Computed values

compound  symmetry  method  volume per atom [Å³ per atom]  experiment
BaAl(BO3)F2  P63/m  r²SCAN  12.1  volume 12.12 Å³/atom (diffraction)
HgCdOSe  Pca2₁  HSEsol  20.8  -
Li₂MnN₂  Ibam  r²SCAN  10.0  -
Ga₂Al₂C₃  R-3m  HSE06  11.9  -
ZrSnTe₄  Cmc2₁  r2SCAN+rVV10  32.1  -
Zr₂B  R-3m  r2SCAN+rVV10  16.9  -
YbSi2  P6/mmm  r²SCAN  18.3  -
ThMg₂Si₂  P4/mmm  r²SCAN  20.7  -